Calculated properties

compound & symmetry & case & functional & remark & formation enthalpy [eV per atom] & measured \\
\hline
V$_{3}$PtZn$_{8}$ & P4/mmm, #123 & - & PBE & not the ground state; doubtful & -0.1 & - \\
InGaAl2Se6 & R3 & - & MACE-MPA-0 (machine-learned potential) & - & -0.6 & - \\
Ba$_{2}$TiVS$_{6}$ & P$\bar{3}$m1, #164 & - & PBE & - & -1.7 & - \\
GaSbP$_{2}$ & P$\bar{4}$m2, #115 & - & PBE & - & 0.1 & - \\
WCr$_{3}$O$_{8}$ & Cmmm, #65 & - & r2SCAN & doubtful: it includes the strain energy of another functional's geometry & -2.3 & - \\
Ga$_{2}$SeS & P$\bar{3}$m1, #164 & - & PET-MAD-S 1.6+D3(BJ) (machine-learned potential) & - & -0.8 & - \\
TiVO$_{4}$ & Pc, #7 & - & r2SCAN & doubtful: it includes the strain energy of another functional's geometry & -3.0 & - \\
Bi$_{8}$Te$_{9}$ & R$\bar{3}$m, #166 & - & LDA & - & -0.2 & formation enthalpy = -286.9 kJ/mol (powder, 298 K, EMF of concentration cells) \\
Cu$_{2}$Ga$_{2}$SSe$_{3}$ & C2, #5 & - & r2SCAN & doubtful: it includes the strain energy of another functional's geometry & -0.6 & - \\
PbCaO$_{2}$ & P$\bar{6}$m2, #187 & - & MACE-MPA-0 (machine-learned potential) & - & -2.0 & - \\
Ce$_{2}$YLuO$_{6}$ & Pm, #6 & - & MACE-MPA-0 (machine-learned potential) & - & -3.6 & - \\
NiPO3 & R3m & - & AM05 & - & -0.9 & - \\
HfSi$_{7}$C$_{8}$ & R3m, #160 & - & MACE-MPA-0 (machine-learned potential) & - & -0.2 & - \\
ZrSnTe$_{4}$ & - & 2D form & PBEsol & - & -0.4 & - \\
Sc$_{3}$C$_{2}$I & P$\bar{3}$m1, #164 & - & PBEsol & - & -0.8 & - \\
Nb$_{2}$Co$_{12}$P$_{7}$ & P$\bar{6}$, #174 & - & PBE & - & -0.7 & - \\
Ba$_{3}$Sr$_{3}$Sn$_{2}$S$_{2}$ & P$\bar{4}$m2, #115 & - & LAK & doubtful: it includes the strain energy of another functional's geometry & -1.2 & - \\
Al3AsSb2 & Imm2 & - & PET-OMAD-S (machine-learned potential) & - & -0.2 & - \\
Sc2CH2 & I-4m2 & - & PBEsol & - & -0.2 & - \\
VPd$_{2}$Te$_{4}$Se$_{2}$ & P3m1, #156 & - & MACE-MPA-0 (machine-learned potential) & doubtful: it includes the strain energy of another functional's geometry & -0.3 & - \\
Ta$_{4}$WZrC$_{6}$ & P3m1, #156 & - & PBEsol & doubtful: it includes the strain energy of another functional's geometry & -0.6 & - \\
LiInSe$_{2}$ & I4/mcm, #140 & - & SCAN & doubtful: it includes the strain energy of another functional's geometry & -0.8 & - \\
WZ InP & - & - & PBE & - & -0.2 & InP (F-43m): formation enthalpy = -88.7 kJ/mol (298 K) \\
ZnSn3O4 & P4mm & - & LDA & doubtful: it includes the strain energy of another functional's geometry & -1.4 & - \\
Ag3Fe & Fm-3m & - & AM05 & - & 0.4 & - \\
Pb3P2O8 & C2 & - & PBEsol & - & -2.0 & Pb3P2O8 (C2/c): formation enthalpy = -2594 kJ/mol (298.15 K) \\
Na$_{10}$EuSn$_{12}$ & I$\bar{4}$3m, #217 & - & PBE+U & - & -0.3 & - \\
TaTi3Ge4Si4 & C2 & - & PET-OMat-S (machine-learned potential) & - & -0.4 & - \\
TiSSe & P$\bar{3}$m1, #164 & - & PBEsol & doubtful: it includes the strain energy of another functional's geometry & -1.1 & - \\
TiNiGeSi & Pmn2$_{1}$, #31 & - & LAK & doubtful: it includes the strain energy of another functional's geometry & -0.3 & - \\
Mg$_{10}$ZnPb & P$\bar{6}$2m, #189 & - & PBE & - & 0.0 & - \\
HfTiCl$_{8}$ & P2, #3 & - & LDA & doubtful: it includes the strain energy of another functional's geometry & -1.9 & - \\